Computed values

DFT (r2SCAN) run on MnP-type PtGe (Pnma, #62), -0.8% (001) biaxial strain finished: V/N = 16.3 Å³/atom [observed: unstrained PtGe (Pnma): volume = 16.14 Å³/atom (diffraction)]
rVV10 run on LaNi2Ge2 (I4/mmm, #139) finished: V/N = 18.2 Å³/atom
GLLB-SC run on Ge3Si3N8 (Pm, #6) finished: calculated smallest direct gap = 4.980 eV
DFT (PBEsol) run on Ta3Ge5 (Pmmm, #47) finished: V/N = 16.9 Å³/atom
PBE+D3(BJ) run on HfSeTe (P21/m) finished: V/N = 27.0 Å³/atom
DFT (PBE) run on Ti3Hf2C2N3 (Cm), -4.5% biaxial strain in the (010) plane finished: density of states within about 0.2 eV of the Fermi energy = 0.304 states/eV per atom
PBE+D3(BJ) run on CrF2 (P2_1/c, #14) finished: V/N = 13.2 Å³/atom [observed: volume = 12.96 Å³/atom (diffraction)]
DFT (PBEsol) run on TaTi3Si3Ge (Pmm2), -2.4% biaxial strain in the (001) plane finished: lattice constant a = 3.490 Å, unit-cell edge length b = 4.314 Å, unit-cell parameter c = 7.705 Å, theoretical density = 6.890 g cm⁻³, nearest-neighbor distance averaged over all atoms = 2.581 Å, minimum distance from Si to its nearest neighbors = 2.556 Å
LDA (VWN) run on ScNbC2 (R-3m, #166) finished: D(E_F) = 0.158 states/eV per atom, mean Fermi speed = 5.436 10⁵ m/s
DFT (PBEsol) run on SnS2 (Fd-3m, #227), ε_[111] = -1.6%, uniaxial finished: hole eff. mass (directional harmonic avg.) = 0.767 m₀, energy relative to the unstrained structure = 1.586 meV/atom, σ (uniaxial, tension positive) = -1.322 GPa
revPBE run on SrVO2Se (P4/mmm), on the lattice of SrNbO2Se finished: density of states within about 0.2 eV of the Fermi energy = 0.353 states/eV per atom
DFT (PBEsol) run on HfZrO4 (R-3m), at 4.5 GPa finished: calculated smallest direct gap = 3.674 eV